Experiment gives unstrained GaN (P63mc) a highest zone-centre phonon of 692 cm⁻¹ (300 K, inelastic x-ray scattering). We ran Stillinger-Weber (force field) on GaN (gallium(III) nitride) (+2.4% uniaxial deformation along [1$\bar{1}$00], cell otherwise fixed) (remark: without LO-TO splitting) and found that its ω$_{max}$(Γ) is 850 1/cm.

We ran PBEsol+D3(BJ) on HgCdSe2 (P3m1) (at 3 GPa) (remark: without LO-TO splitting) and found that its ω$_{max}$(Γ) is 208 1/cm.

We ran SevenNet-l3i5+D3(BJ) (machine-learned potential) on Ga4 S2 Se1 Te1 (P3m1, trigonal) (remark: without LO-TO splitting) and found that its ω$_{max}$(Γ) is 296 1/cm.

When ordered Mg$_{0.5}$Cd$_{0.5}$Te (P3m1, trigonal) is calculated with PET-OMat-S+D3(BJ) (machine-learned potential) (remark: without LO-TO splitting), the ω$_{max}$(Γ) is 252 1/cm.

When PtPdF8 (C2) is calculated with PET-MAD-S 1.6 (machine-learned potential) (remark: without LO-TO splitting), the ω$_{max}$(Γ) is 659 1/cm.

When Al1 Lu1 O3 (P3m1, trigonal) is calculated with DFT-PBEsol (remark: without LO-TO splitting), the ω$_{max}$(Γ) is 747 1/cm.

When O6 Y2 Zn1 Zr1 (P2$_{1}$/c, monoclinic) is calculated with MACE-MPA-0+D3(BJ) (machine-learned potential) (remark: without LO-TO splitting), the ω$_{max}$(Γ) is 686 1/cm.

When PbTi2HfO6 (P4/mmm) is calculated with SevenNet-0 (machine-learned potential) (remark: without LO-TO splitting), the ω$_{max}$(Γ) is 761 1/cm.

In experiments on unstrained BaZrO3 (cubic perovskite, Pm-3m), the highest zone-centre phonon is 516 cm⁻¹ (single crystal, infrared reflectivity with Kramers-Kronig analysis). We ran rigid-ion Morse (force field) on BaZrO$_{3}$ (BZO) (I4/mcm, tetragonal) (ε_[001] = -1%, uniaxial) (remark: doubtful: the result may have an error that comes from the set-up or the analysis; without LO-TO splitting) and found that its ω$_{max}$(Γ) is 869 1/cm.

When Cd3 S1 Se5 Zn3 (P3m1, trigonal) is calculated with Stillinger-Weber (force field) (remark: without LO-TO splitting), the ω$_{max}$(Γ) is 420 1/cm.

When unstrained BN (hexagonal, AA' stacking, P63/mmc) is measured, the highest zone-centre phonon is 1366 cm⁻¹ (Raman spectroscopy). We ran GFN1-xTB (tight binding) on BN (boron nitride) (P6$_{3}$/mmc, hexagonal) (biaxially strained by +1% in the (0001) plane) (remark: without LO-TO splitting) and found that its ω$_{max}$(Γ) is 1196 1/cm.

When ordered InSe$_{0.5}$S$_{0.5}$ (R3m, rhombohedral) is calculated with PET-OMat-S+D3(BJ) (machine-learned potential) (remark: without LO-TO splitting), the ω$_{max}$(Γ) is 259 1/cm.

We ran DFT (r2SCAN) on ordered Zr$_{0.5}$Ti$_{0.5}$N (P$\bar{6}$m2, hexagonal) (biaxially strained by -0.75% in the (0001) plane) (remark: without LO-TO splitting) and found that its ω$_{max}$(Γ) is 666 1/cm.

We ran MACE-MPA-0 (machine-learned potential) on a sheet of ZrS2 (+1.2% uniaxial strain in its plane, at right angles to a shortest lattice vector) (remark: without LO-TO splitting) and found that its ω$_{max}$(Γ) is 309 1/cm.

When ordered Hf$_{0.75}$Zr$_{0.25}$N (Cmmm, orthorhombic) is calculated with PET-MAD-S 1.6 (machine-learned potential) (remark: without LO-TO splitting), the ω$_{max}$(Γ) is 526 1/cm.

When L10 NiFe (+3% uniaxial deformation along [001], cell otherwise fixed) is calculated with DFT-PBEsol (remark: without LO-TO splitting), the ω$_{max}$(Γ) is 274 1/cm.

We ran PET-OMat-S (machine-learned potential) on Li2 Mo1 O6 Zr1 (R3, rhombohedral) (remark: without LO-TO splitting) and found that its ω$_{max}$(Γ) is 819 1/cm.

When ordered AlP$_{0.4}$As$_{0.6}$ (R3m, rhombohedral) is calculated with GFN1-xTB (tight binding) (remark: without LO-TO splitting), the ω$_{max}$(Γ) is 428 1/cm.

We ran MACE-MPA-0 (machine-learned potential) on ordered Ga$_{0.5}$Al$_{0.5}$Sb (Pmc2$_{1}$, orthorhombic) (applied [100]–[010] shear of +5.4%) (remark: without LO-TO splitting) and found that its ω$_{max}$(Γ) is 287 1/cm.

Experimentally, unstrained InP (zinc blende, F-43m) has a highest zone-centre phonon of 305 cm⁻¹ (single crystal, 300 K, Raman scattering). When InP (indium(III) phosphide) (biaxially strained by -1.5% in the (001) plane) is calculated with DFT-PBE (remark: without LO-TO splitting), the ω$_{max}$(Γ) is 292 1/cm.

When unstrained Se (trigonal, P3121) is measured, the highest zone-centre phonon is 233 cm⁻¹ (vibrational spectroscopy). We ran PET-OMAD-S+D3(BJ) (machine-learned potential) on trigonal elemental selenium (P3$_{2}$21, trigonal) (ε_[1$\bar{1}$00] = -3%, uniaxial) (remark: without LO-TO splitting) and found that its ω$_{max}$(Γ) is 251 1/cm.

We ran PET-OMAD-S (machine-learned potential) on La6 Mg1 Si1 (P4/mmm, tetragonal) (remark: without LO-TO splitting) and found that its ω$_{max}$(Γ) is 180 1/cm.

When ordered Mg$_{0.5}$Cd$_{0.5}$S (P3m1, trigonal) (ε_[1$\bar{1}$00] = -0.5%, uniaxial) is calculated with DFT-PBE (remark: without LO-TO splitting), the ω$_{max}$(Γ) is 317 1/cm.

When Cd1 F4 Sr1 (R$\bar{3}$m, rhombohedral) (P = 8 GPa) is calculated with DFT-PBEsol (remark: without LO-TO splitting), the ω$_{max}$(Γ) is 371 1/cm.

In experiments on PbWO4 (scheelite, I41/a), the highest zone-centre phonon is 906 cm⁻¹ (300 K, Raman scattering). When PbWO$_{4}$ (lead(II) tungstate) (I4$_{1}$/amd, tetragonal) is calculated with PET-MAD-S 1.6 (machine-learned potential) (remark: without LO-TO splitting), the ω$_{max}$(Γ) is 929 1/cm.

We ran revPBE on B2 ZrRu (remark: without LO-TO splitting) and found that its ω$_{max}$(Γ) is 185 1/cm.

When Mo1 Ru1 V2 (Fm$\bar{3}$m, cubic) is calculated with WC (remark: without LO-TO splitting), the ω$_{max}$(Γ) is 255 1/cm.

When a 2D sheet of Al1 Ga5 Se6 (under an in-plane biaxial strain of +1.5%) is calculated with PET-MAD-S 1.6+D3(BJ) (machine-learned potential) (remark: without LO-TO splitting), the ω$_{max}$(Γ) is 383 1/cm.

Experimentally, unstrained WS2 (P63/mmc) has a highest zone-centre phonon of 438.3 cm⁻¹ (powder, 300 K, infrared reflectance). When WS$_{2}$ (tungsten disulphide) (P6$_{3}$/mmc, hexagonal) (biaxially strained by +3.6% in the (0001) plane) is calculated with PBE+D3(BJ) (remark: without LO-TO splitting), the ω$_{max}$(Γ) is 421 1/cm.

In the lab, GeO2 (rutile, P42/mnm) shows a highest zone-centre phonon of 870 cm⁻¹ (single crystal, nonpolarized backscattering Raman). We ran r2SCAN+D3(BJ)-ATM on beta-cristobalite-type germanium oxide (I$\bar{4}$2d, tetragonal) (remark: without LO-TO splitting) and found that its ω$_{max}$(Γ) is 934 1/cm.

When purple plague (AuAl$_{2}$) (ε_[001] = +0.8%, uniaxial) is calculated with DFT-PBEsol (remark: without LO-TO splitting), the ω$_{max}$(Γ) is 271 1/cm.

We ran MACE-MPA-0 (machine-learned potential) on Cu2 Ir1 Ni1 (P3m1, trigonal) (remark: without LO-TO splitting) and found that its ω$_{max}$(Γ) is 258 1/cm.